layered perovskite Sr2VO4
functional: GGA-PBEsol
volume: 12.9 Å³ per atom
lab value: volume 13.22 Å³/atom (diffraction)

YCo3AlSi in P63/mmc, No. 194
functional: MACE-MPA-0 (machine-learned potential)
volume: 14.1 Å³ per atom

In6TeSe2S3 in Cm, -2.4% uniaxial strain along [100]
functional: PBE+D3(BJ)
volume: 28.5 Å³ per atom

YGa3 in Pm-3m, No. 221
functional: GGA-PBEsol
volume: 18.6 Å³ per atom

WO3 in P4/nmm
functional: LDA
volume: 13.6 Å³ per atom
lab value: volume 13.83 Å³/atom (diffraction)

Cr2PAs in P-6m2, No. 187, under 6 GPa
functional: GGA-PBE
volume: 14.1 Å³ per atom

Ga3AlAs2Bi2 in Cm, No. 8
functional: GGA-PBEsol
volume: 26.9 Å³ per atom

Ca4SbI5 in I4/mmm, No. 139
functional: PET-OMAD-S+D3(BJ) (machine-learned potential)
volume: 37.4 Å³ per atom